compound, symmetry, case, experiment, functional, remark, result
NaLiNiF4, P4122, -, -, r2SCAN, -, largest atomic spin magnetic moment 1.760 Bohr magnetons
nickel copper antimonide (NiCu8Sb3), "I-4m2, tetragonal", uniaxial strain ε = -1% along [001], -, PBEsol, -, volume per atom 13.9 Å³/atom
lead indium oxide (Pb3In2O6), "I4/mmm, tetragonal", -, -, SevenNet-l3i5 (machine-learned potential), -, volume per atom 16.7 Å³/atom
ordered InOCl0.5Br0.5, "Pmm2, orthorhombic", -, -, PBE0@PBE, -, theoretical band gap 3.88 eV
intermetallic PdNi, "R-3m, rhombohedral", uniaxial strain ε = -1% along [11-20], -, MEAM (force field), -, volume per atom 13.1 Å³/atom
AlB3P4, "C2/m, monoclinic", -, -, rVV10, -, volume per atom 17.0 Å³/atom
Pt2CoNi2Al5, C2/m, -, -, PBEsol, -, volume per atom 12.7 Å³/atom
LuNbC2, R-3m, -, -, LDA+U, -, total DOS at the Fermi energy 0.162 states/eV per atom; average v_F 5.220 10⁵ m/s
Se, "Pm-3m, cubic", -, "Se (phase not stated): bulk modulus = 9.1 GPa (298 K, isothermal)", r2SCAN+rVV10, -, bulk elastic modulus 82 GPa
lead tin selenide (Pb4SnSe5), "I4/mmm, tetragonal", -, -, PET-OMAD-S (machine-learned potential), -, volume per atom 28.0 Å³/atom
Al2As2BP, "Imm2, orthorhombic", -, -, PET-OMAD-S (machine-learned potential), -, lowest ω_opt(Γ) (< 0 if imaginary) 90.26 cm-1
C3Hf4N, "Pm-3m, cubic", -, -, PBE, -, E_form -1.26 eV/atom
In6N5P, "P3m1, trigonal", ε_biax = +1.6% in the (0001) plane, -, PBEsol, -, "near-Fermi-level density of states (DOS, window half-width ≈ 0.4 eV) 0.065 states/eV per atom; energy relative to the unstrained structure 5.293 meV per atom; average in-plane normal stress (+ tensile, − compressive) 3.208 GPa"
LaPd2, P6/mmm, +2% biaxial strain in the (0001) plane, -, PBEsol+SOC, -, "near-Fermi-level density of states (DOS, window half-width ≈ 0.2 eV) 0.593 states/eV per atom; average v_F 4.112 10⁵ m/s"
scandium aluminum oxide (ScAlO3), "C2/c, monoclinic", -, "ScAlO3 (Pnma): volume = 9.30 Å³/atom (293 K, diffraction)", SevenNet-l3i5 (machine-learned potential), -, volume per atom 9.7 Å³/atom
ordered Cs0.5K0.5CoF4, "P4/nmm, tetragonal", -, -, r2SCAN, -, total magnetic moment per atom 0.00 μB per atom
lithium manganese fluoride (Li2Mn3F8), "R-3m, rhombohedral", -, -, rev-vdW-DF2, -, volume per atom 13.2 Å³/atom
Mg3Se2Te, P-3m1, -, -, PBE+D3(BJ), -, volume per atom 22.3 Å³/atom
normal spinel CuGa2O4, -, -, -, r2SCAN, -, "near-Fermi-level density of states (DOS, window half-width ≈ 0.4 eV) 0.422 states/eV per atom; spin polarization ratio near the Fermi energy -97.31 %; largest atomic spin magnetic moment 0.649 Bohr magnetons"
BrC2Y3, "P-3m1, trigonal", ε_biax = -0.75% in the (0001) plane, -, LDA, -, volume per atom 18.3 Å³/atom
hafnium tantalum molybdenum carbide (HfTa2Mo3C6), "Pm, monoclinic", shear strain of +5.4% between the [001] and [010] directions, -, PBEsol, -, average distance from each atom to its closest neighbor 2.131 Å; shortest Ta–neighbor distance in the first coordination shell 2.123 Å; first-shell Ta bond distance (max.) 2.286 Å
TiMoS4, P-6m2, +0.75% uniaxial strain along [1-100], -, LDA, "doubtful: the average over energy may be far from the value at the Fermi level itself, and can even change the other way", "near-Fermi-level density of states (DOS, window half-width ≈ 0.2 eV) 0.233 states/eV per atom"
niobium iron arsenide (NbFe2As12), "C2/c, monoclinic", -, -, PBE, -, largest atomic spin magnetic moment 0.000 Bohr magnetons
ordered In0.2Ga0.6Al0.2Sb, "R3m, rhombohedral", -, -, PET-OMAD-S+D3(BJ) (machine-learned potential), -, volume per atom 28.8 Å³/atom